Computed values

alpha-LiGaO2 (R-3m) by DFT-PBEsol => cell volume per atom 9 Å³/atom; vs measured: LiGaO2 (Pna21): volume 10.75 Å³/atom (diffraction)